Task: estimate the HSE06 result for NaEuCr2O8 [I-4].
Answer: theoretical least direct gap 2.58 eV

Q: What does HSE06 give for Ce2MnO4 [#227]?
A: The theoretical least direct gap is 1.88 eV.

Q: What does HSE06 give for CsNaNbOF5 [#60]?
A: The theoretical least direct gap is 6.45 eV and the theoretical band gap with spin-orbit coupling is 6.43 eV.

Q: What does HSE06 give for C15H8Br2O3 [#2]?
A: The theoretical least direct gap is 3.08 eV and the theoretical band gap with spin-orbit coupling is 3.02 eV.

Q: What does HSE06 give for fresnoite-type Ba2VSi2O8?
A: The theoretical least direct gap is 4.14 eV.

Task: estimate the HSE06 result for K3AgMn2Cl8 [P-3m1].
Answer: theoretical least direct gap 4.20 eV

As measured, Ag3AuSe2 (I4132) has a band gap of 0.9 eV (powder, diffuse reflectance).
Q: What does HSE06 give for fischesserite (Ag3AuSe2)?
A: The theoretical least direct gap is 0.89 eV, the theoretical band gap with spin-orbit coupling is 0.91 eV and the theoretical least direct gap with spin-orbit coupling is 0.91 eV.

Q: What does HSE06 give for Sr2CaAs2 [#164]?
A: The theoretical least direct gap is 1.23 eV and the theoretical band gap with spin-orbit coupling is 1.09 eV.

Q: What does HSE06 give for BaAgAs [#187]?
A: The theoretical least direct gap is 0.71 eV, the theoretical band gap with spin-orbit coupling is 0.45 eV and the theoretical least direct gap with spin-orbit coupling is 0.65 eV.

Task: estimate the HSE06 result for Cs2PtSe2 [#71].
Answer: theoretical least direct gap 2.53 eV, theoretical band gap with spin-orbit coupling 2.03 eV and theoretical least direct gap with spin-orbit coupling 2.49 eV

Q: What does r2SCAN+rVV10 give for Tl3LaSc2Te6 [C2/m]?
A: The theoretical least direct gap is 0.93 eV and the theoretical band gap with spin-orbit coupling is 0.44 eV.

Task: estimate the HSE06 result for Sr2AgP [#166].
Answer: theoretical least direct gap 1.08 eV and theoretical band gap with spin-orbit coupling 0.98 eV

Q: What does HSE06 give for RbGaSn2F8 [#2]?
A: The theoretical least direct gap is 4.45 eV, the theoretical band gap with spin-orbit coupling is 4.38 eV and the theoretical least direct gap with spin-orbit coupling is 4.44 eV.

Task: estimate the HSE06 result for Ba2V(BO3)2 [#12].
Answer: theoretical least direct gap 3.83 eV

Q: What does HSE06 give for Ba2V3F10 [#12]?
A: The theoretical least direct gap is 3.97 eV.

Q: What does HSE06 give for ScSiTe3 [#162]?
A: The theoretical least direct gap is 1.67 eV, the theoretical band gap with spin-orbit coupling is 0.97 eV and the theoretical least direct gap with spin-orbit coupling is 1.52 eV.

Q: What does r2SCAN+U give for GaCrF5 [#71]?
A: The theoretical least direct gap is 1.86 eV.

Q: What does r2SCAN+rVV10 give for TlSe2F9 [#2]?
A: The theoretical least direct gap is 4.53 eV and the theoretical band gap with spin-orbit coupling is 4.43 eV.

Task: estimate the HSE06 result for KNaMgCl4 [#11].
Answer: theoretical least direct gap 6.35 eV and theoretical band gap with spin-orbit coupling 6.34 eV

Q: What does r2SCAN+rVV10 give for BaAuScTe3 [#12]?
A: The theoretical least direct gap is 0.11 eV and the theoretical band gap with spin-orbit coupling is 0.00 eV.

Task: estimate the r2SCAN+U+rVV10 result for Li3Tl3VCl8 [R-3m].
Answer: theoretical least direct gap 1.09 eV and theoretical band gap with spin-orbit coupling 0.88 eV

Q: What does HSE06 give for Sr2MnCl6 [P21/c]?
A: The theoretical least direct gap is 5.25 eV.

Task: estimate the HSE06 result for Sr5Al10Si14O48 [#1].
Answer: theoretical least direct gap 6.12 eV and theoretical band gap with spin-orbit coupling 6.13 eV

Q: What does r2SCAN+U give for K2Mn2CrO6 [C2]?
A: The theoretical least direct gap is 1.54 eV.

When Cu3ScS3 (trigonal, P-3) is measured, the band gap is 1.86 eV (thermal gap from conductivity).
Task: estimate the HSE06 result for Cu3ScS3 [#148].
Answer: theoretical least direct gap 2.20 eV and theoretical band gap with spin-orbit coupling 1.94 eV

Q: What does r2SCAN+rVV10 give for C14H14MnN2O5S2 [#15]?
A: The theoretical least direct gap is 1.82 eV.

Q: What does HSE06 give for alpha-CsSO2F?
A: The theoretical least direct gap is 6.20 eV and the theoretical band gap with spin-orbit coupling is 6.18 eV.

Q: What does HSE06 give for BeCN2 [#122]?
A: The theoretical least direct gap is 5.85 eV and the theoretical band gap with spin-orbit coupling is 5.80 eV.

Q: What does HSE06 give for NbClF8 [#54]?
A: The theoretical least direct gap is 5.55 eV and the theoretical band gap with spin-orbit coupling is 5.55 eV.

Task: estimate the HSE06 result for RbKFeBr4 [#2].
Answer: theoretical least direct gap 3.61 eV

Q: What does HSE06 give for MgFe2O(PO4)2 [Pnma]?
A: The theoretical least direct gap is 3.30 eV.

Q: What does HSE06 give for Y(SH)3 [#176]?
A: The theoretical least direct gap is 3.22 eV and the theoretical band gap with spin-orbit coupling is 3.22 eV.